DFT results

| Crystal | Symmetry | System | Method | Remark | Result | measured |
|---|---|---|---|---|---|---|
| TiSiSb | P4/nmm | (100)-oriented surface, 7.2-Å-thick slab | HSE06 | - | work function Φ 4.29 eV | - |
| LaBiO4 | C2/c | (001)-oriented surface, 10.3-Å-thick slab | SCAN+rVV10 | - | electron affinity (EA) 4.77 eV | - |
| LaTaN2O | Pmc2_1 | Zr_La (8-fold site), 1 out of 8 | HSE06 | doubtful: it includes the strain energy of another functional's geometry | substitution energy 1.58 eV | - |
| BaAgVTe3 | P2_1/m | (010)-oriented surface, 8.5-Å-thick slab | PBEsol | - | magnetic moment 0.33 μB per atom | - |
| TaNb4VC3 | P3m1 | Si_C (next to 3 Nb and 3 V), 1 out of 12 | PBEsol | - | substitution energy 2.57 eV | - |
| ordered In0.25Ga0.75Sb | R3m | Va_In⁰ (site 2 of 2), vs. pure elements, 48 atoms/cell | LDA | doubtful: it includes the strain energy of another functional's geometry | energy of formation 1.85 eV | - |
| TiRh8 | I4/mmm | (110) surface, 11.4 Å film | PBEsol | - | surface energy 2.62 J/m² | - |
| orthorhombic SrCuO2 | - | Ru_Cu, 1 out of 8 | PBEsol | - | DOS within ~0.4 eV of EF 0.250 states/eV per atom; max. atomic spin moment ms 1.536 μ_B | - |
| stannite Cu2CdSnTe4 | - | Sr_Cd, 1 out of 4 | PBEsol | doubtful | substitution energy -1.44 eV | - |
| BaSr2Te3 | C2/c | - | HSE06 | - | calculated density 4.861 g/cm3; ⟨dNN⟩ 3.363 angstrom; lattice parameter a 8.348 angstrom; unit cell dimension b 14.47 angstrom; length of lattice vector c 8.342 angstrom; β angle of the conventional unit cell 109.4 degrees | - |
| WPd6Zn | P4/mmm | - | WC | - | DOS within ~0.4 eV of EF 0.482 states/eV per atom | - |
| ferroelectric orthorhombic zirconium(IV) oxide | - | In_Zr, 1 out of 8 | HSE06 | doubtful: the result may owe much to the strain of another method's geometry | calculated largest spacing between adjacent energy levels near the Fermi level 4.760 eV; calculated gap between the highest occupied and lowest unoccupied levels 0.295 eV; max. atomic spin moment ms 0.416 μ_B | undoped ZrO2 (P21/c): band gap 5.3 eV |